compound; symmetry; system; theory; remark; result; experimental value
MgZn₅S₃Te₃; P3m1, trigonal; -; vdW-DF3-opt1; doubtful: the gap is so narrow that the bands may be crossed or inverted; calculated energy gap 0.05 eV; -
Zr₂GaSb₃; P4̄m2, tetragonal; -; optB88-vdW; -; mean density of states in a window of roughly ±0.2 eV centred on EF 0.389 states/eV per atom; -
CsRb₂Au₃Bi₂; R3̄m, rhombohedral; -; SCAN; -; cell volume per atom 35.2 Å³ per atom; -
TiAuIn; F4̄3m, cubic; -; PBEsol; -; cell volume per atom 20.4 Å³ per atom; -
FeCo2Ga; Fm-3m; -; r2SCAN; -; "lattice constant a 5.671 Å; density 8.865 g cm⁻³; mean distance to the closest neighbouring atom 2.456 Å; minimum first-shell distance around Co 2.456 Å; longest Co–neighbour distance in the first coordination sphere 2.456 Å"; a = 5.737 Å
RbBaSrO6I; R3; -; PBEsol; without LO-TO splitting; ω_max(Γ) 672 1/cm; -
LuSc₃O₆; R3̄, rhombohedral; -; r2SCAN; -; "lowest zone-centre optic mode frequency (negative when imaginary) 118.9 1/cm; direction-averaged lattice contribution to the thermal conductivity at room temperature 8.586 W/mK; κL (⊥ c, 300 K) 9.644 W/mK; c-axis lattice thermal conductivity at room temperature 6.468 W/mK; Tr(κL)/3 at room temperature with zero isotopic mass variance 8.588 W/mK"; -
Au₂InSn₂Sb; P4̄m2, tetragonal; -; PBEsol; -; formation energy from the elements -0.12 eV per atom; -
Pb2Mg2SeSTe2; Pm; -; PET-MAD-S 1.6 (machine-learned potential); -; cell volume per atom 27.2 Å³ per atom; -
zincblende GaAs; F4̄3m, cubic; uniaxial strain ε = +3.6% along [111]; r2SCAN; -; calculated smallest valence-to-conduction band gap at the same k-point 0.597 eV; unstrained GaAs (zincblende, F-43m): band gap = 1.43 eV
Hf₂RhZn; Fm3̄m, cubic; -; LAK; -; calculated energy gap 0.00 eV; -
ZnSc₂SnN₄; I4̄, tetragonal; -; r2SCAN; -; cell volume per atom 14.0 Å³ per atom; -
ZrFeRhGa; F-43m; at 9 GPa; SCAN; -; cell volume per atom 13.9 Å³ per atom; -
Zr2PSe2; C2/m; -; LDA; -; cell volume per atom 21.0 Å³ per atom; -
Ti₄MoAl₃; P4/mmm, tetragonal; -; SevenNet-l3i5 (machine-learned potential); -; "arithmetic mean of the Voigt and Reuss shear moduli 19.14 GPa; E_Hill 54.52 GPa; elastic constant C11 134.2 GPa; elastic constant C12 132.7 GPa; elastic constant C13 111.4 GPa; elastic constant C33 119.9 GPa"; -
BaCu2; Cmmm; -; HSE06; -; mean density of states in a window of roughly ±0.4 eV centred on EF 0.367 states/eV per atom; -